r2SCAN predicts that RaCoO3 (space group C2/m) has a volume of 13.3 Å³/atom.
r2SCAN predicts that Ga24RuB7N32 (space group P1) has a volume of 10.3 Å³/atom.
HSE06 predicts that RbTbMo2O8 (space group C2/c, #15) has a volume of 13.5 Å³/atom.
r2SCAN predicts that PbTi2O6 (space group Pbcn, #60) has a volume of 11.2 Å³/atom.
r2SCAN predicts that LaRuSi3 (space group I4mm, #107) has a volume of 18.1 Å³/atom.
HSE06 predicts that KMgBO3 (space group P213, #198) has a volume of 13.3 Å³/atom. As measured, it has a volume of 13.30 Å³/atom (295 K, diffraction).
PBEsol gives Ruddlesden-Popper Ba2ZrO4 (space group I4/mmm) a volume of 16.6 Å³/atom. Experiment gives it a volume of 17.16 Å³/atom (diffraction).
r2SCAN+rVV10 gives AgGe2Te3 (space group Immm, #71) a volume of 25.2 Å³/atom.
r2SCAN+U gives Ca8La8Mn7Fe8SiO48 (space group P1, #1) a volume of 11.2 Å³/atom.
r2SCAN gives In3PTe3 (space group Pmn21, #31) a volume of 33.5 Å³/atom.
r2SCAN+U predicts that Ca8La8Co7InNb8O48 (space group P1, #1) has a volume of 12.5 Å³/atom.
r2SCAN+rVV10 gives Mg2CdTe3 (space group Cc, #9) a volume of 33.8 Å³/atom.
r2SCAN+rVV10 gives Cs2Cu2TiTe4 (space group C222) a volume of 31.9 Å³/atom.
r2SCAN0 gives cubic hafnia a volume of 10.7 Å³/atom. In experiments on it, the volume is 11.15 Å³/atom (diffraction).
r2SCAN gives CrPt2 (space group P4/mmm, #123) a volume of 14.6 Å³/atom.
r2SCAN gives Mg3Ag7In2 (space group I4/mmm, #139) a volume of 18.3 Å³/atom.
r2SCAN gives AuHg (space group P63/mmc, #194) a volume of 23.0 Å³/atom.
r2SCAN gives Ti8ON4 (space group P-4m2, #115) a volume of 11.5 Å³/atom.
r2SCAN predicts that Rb2LiGaF6 (space group Fm-3m) has a volume of 13.6 Å³/atom. Experiment gives Rb2LiGaF6 (R-3m) a volume of 14.17 Å³/atom (diffraction).
r2SCAN gives LaNiCuSn2 (space group P4/nmm) a volume of 20.8 Å³/atom.
r2SCAN gives Hf3PbN (space group Pm-3m) a volume of 18.1 Å³/atom.
r2SCAN predicts that TiNb3S6 (space group P6322, #182) has a volume of 18.2 Å³/atom.
r2SCAN predicts that Mo2CuAl5 (space group P4/mmm) has a volume of 14.5 Å³/atom.
HSE06 predicts that Ca7MgV8O16 (space group C2/m) has a volume of 11.3 Å³/atom.